Simulation summary

CoPtPdNi(100) surface (space group No. 119), 3.8 Å thick
functional: BLYP
remark: doubtful: it includes the strain energy of another functional's geometry
surface energy per unit area: 1.18 J m⁻²

ordered InP0.4As0.2Sb0.4(100) surface (space group No. 44), 6.5 Å thick
functional: HSE06
calculated Eg (direct): 1.174 eV

MgCdZnS3(10-10) surface (space group No. 186), 3.4 Å thick
functional: r2SCAN
CBM depth below vacuum: 3.40 eV

ordered GeS0.5Te0.5 (space group No. 9), neutral interstitial Li (Li(i)), 32-atom simulation cell
functional: TASK
calculated largest Eg near the Fermi energy: 0.643 eV
calculated energy of the lowest unoccupied state relative to the highest occupied state: 0.000 eV

MnO2, slab model of the (001) surface, t ≈ 10 Å, outermost O atoms replaced with S
functional: r2SCAN
IP: 6.08 eV

CsB2TaO6 (space group No. 31)
functional: r2SCAN
lattice parameter a: 7.607 Å
cell parameter along the b axis: 3.909 Å
lattice constant c: 9.835 Å
measured: a = 7.548, b = 3.906, c = 9.771 Å (diffraction, on the paper's own axes)

TiCu2Ag2Al (space group No. 38)
functional: LAK
remark: doubtful: it includes the strain energy of another functional's geometry
formation energy per atom: 0.04 eV/atom

ordered In0.2Al0.8P0.4As0.6 (space group No. 8), neutral vacancy on the As sublattice (V(As)) (site 3 of 3), 30-atom simulation cell
functional: TASK
remark: doubtful
M_tot per cell: 1 μ_B